First-principles data

HfGeSi4N8 [Pm] was studied in GGA-PBEsol, where its volume per atom equals 12 Å³ per atom.
Hf₂TiC₃ [I4/mmm, tetragonal] was studied in GGA-PBEsol, where its electronic density of states near the Fermi level (within about 0.2 eV) equals 0.139 states/eV per atom, its Voigt–Reuss–Hill shear modulus equals 185.0 GPa, its Hill-averaged Young's modulus equals 445.0 GPa, its C11 equals 493.5 GPa, its C12 equals 146.8 GPa and its C13 equals 105.6 GPa.
Pt2Pd6SiGe7 [Cm] was studied in r²SCAN, where its volume per atom equals 16 Å³ per atom.
Within LDA, the (010) surface of Ti6C5N [C2/m] (4.5 Å film) is found to have a calculated bandgap energy of 0.0 eV.
a (100)-oriented ordered Ge₀.₅Si₀.₅O₂ surface [Pmn2₁, orthorhombic] (8.4 Å film) was studied in LAK, where its valence band maximum below the vacuum level equals 7.3 eV.
rock-salt magnesium selenide was studied in GGA-PBEsol, where its cell length a equals 5.448 Å. Experiment gives it a = 5.45 Å (rock-salt, 298 K).
An isolated sheet of ordered GeS₀.₂₅Se₀.₂₅Te₀.₅ [P2₁/m, monoclinic] (2 layers) was studied in LDA, where its cleavage energy equals 0.6 J/m^2.
Within SevenNet-0 (machine-learned potential), ordered Cd₀.₆Zn₀.₂Hg₀.₂Se₀.₂Te₀.₈ [C222, orthorhombic] is found to have an incompressibility of 37 GPa.
a (010)-oriented hafnium silicate surface [Cmmm, orthorhombic] (9.8 Å film) was studied in HSE06@PBE, where its valence band maximum below the vacuum level equals 8.1 eV.
Within RPBE, the (11-20) surface of CoPdNi [P3m1] (5.2 Å film) is found to have an electronic density of states near the Fermi level (within about 0.2 eV) of 1.163 states/eV per atom, a spin polarization near E_F of -78.39 % and a maximum atom-resolved spin moment of 2.032 μB.
Within PET-OMat-S+D3(BJ) (machine-learned potential), CsSrI₂Cl [Pm, monoclinic] is found to have a volume per atom of 46 Å³ per atom.
Within PET-MAD-S 1.6 (machine-learned potential), scandium substituting for niobium (site 2 of 2) in ZrNb₃C₄ [R3̄m, rhombohedral] (1 in 12) is found to have a substitution energy E_sub of -0.6 eV.
a (100)-oriented PbFBr surface [P4/nmm, tetragonal] (6.2 Å film) was studied in HSE06@PBE, where its calculated minimum direct energy gap equals 3.704 eV.
Within r2SCAN+D3(BJ), K2SnGeSb2 [P3m1] is found to have a calculated maximum gap around the Fermi energy of 0.309 eV and a calculated energy separation between the highest filled and lowest empty states of 0.309 eV.
half-Heusler IrMnSb was studied in GGA-PBEsol, where its cell length a equals 6.032 Å. Measurements on it find a = 6.164 Å (powder).
An isolated sheet of PbCdTe₂ [R3m, rhombohedral] (2 layers) was studied in PBE+D3(BJ) (remark: doubtful), where its valence band maximum below the vacuum level equals 5.1 eV.